Computed values

Compound, Space group, Case, Theory, Remark, Result, measured
rock-salt lead monoselenide, Fm-3m, +0.8% uniaxial strain parallel to [110], DFT-PBE, -, theoretical smallest valence-to-conduction band gap at the same k-point 0.266 eV, "unstrained PbSe (rocksalt, Fm-3m): smallest direct gap 0.29 eV (300 K)"
hexagonal AlB2N3, P63/mcm, -, rev-vdW-DF2, -, lowest Γ-point phonon frequency excluding acoustic modes (imaginary reported as negative) -29.47 1/cm, -
β-copper monochloride, -, -2% uniaxial strain parallel to [1-100], PBE+D3(BJ), -, E_strain 0.308 meV/atom; axial stress under uniaxial loading (tensile positive) -0.286 GPa, -
tetragonal ditantalum pentoxide, I4/mmm, -, DFT-r2SCAN, -, volume 18.8 Å3/atom, Ta2O5 (Pmmm): volume 12.73 Å³/atom (diffraction)
monoclinic FeCo3B4, Pm, -, PET-OMat-S (machine-learned potential), -, enthalpy of formation -0.37 eV/atom, -
triclinic Si3GeN4SeO, P1, +0.75% equibiaxial strain in (100), revTPSS, -, theoretical band gap 3.86 eV, -
BiSbSe3, -, nanosheet, DFT-PBE, doubtful, ionization energy 5.73 eV, -
monoclinic ZrTiSe2Te2, P2/m, "(001)-plane biaxial strain: -2.4%, cell clamped out of plane", LAK, -, electronic DOS in a window of about ±0.2 eV centered on the Fermi energy 0.245 states/eV per atom, -
hexagonal diamond (carbon), -, "(0001)-plane biaxial strain: +2%, cell clamped out of plane", HSE06@PBE, -, theoretical band gap 4.48 eV, "unstrained C (diamond, Fd-3m): band gap 5.45 eV (298 K)"
orthorhombic AgVF5, Pnma, -, PBE+U, -, magnetic moment per atom 0.00 μ_B/atom, -
BiScO3, R3c, on the lattice of BiFeO3, DFT-PBEsol, -, mean nearest-neighbor separation 2.066 Å; mean distance between the scandium site and the 6 closest atoms 2.044 Å, -
monoclinic Ni3Al4, Cm, -, MACE-MPA-0 (machine-learned potential), -, GH 51.13 GPa; E_VRH 132.8 GPa; Poisson's ratio from the Hill-averaged bulk and shear moduli 0.299; isotropic aggregate VP 5.880 km/s; aggregate shear-wave velocity VS 3.148 km/s; elastic Debye temperature θD 444.5 K, -